Computed values

At the PBE+D3(BJ) level, In₃GaSe₄ (indium gallium selenide) [P3m1, No. 156] shows a volume of 28.2 Å³/atom.
At the LAK level, TiTaNbN₃ (titanium tantalum niobium nitride) [Imm2, No. 44] (uniaxial [010] strain of +1%) shows a volume of 10.7 Å³/atom.
According to PBEsol, CrMoN2 [P63/mmc] (+2.4% biaxial strain in the (0001) plane) has a volume of 9.1 Å³/atom.
According to PBEsol, ZrNbO₄ (zirconium niobium oxide) [P4̄m2, No. 115] (ε_biax = -1.5% in the (001) plane) has a volume of 10.4 Å³/atom.
According to PBEsol, W₂PtGa₅ intermetallic [P4/mmm, No. 123] has a volume of 15.1 Å³/atom.
At the PBEsol+D3 level, InAlSb₂ (indium aluminum antimonide) [R3m, No. 160] shows a volume of 31.7 Å³/atom.
At the rev-vdW-DF2 level, GeO₂Pb [P4/nmm, No. 129] shows a volume of 17.6 Å³/atom.
According to optB88-vdW, tetragonal perovskite O₃PbTi has a volume of 13.0 Å³/atom. When O3PbTi (P4mm) is measured, the volume is 12.62 Å³/atom (298 K, diffraction).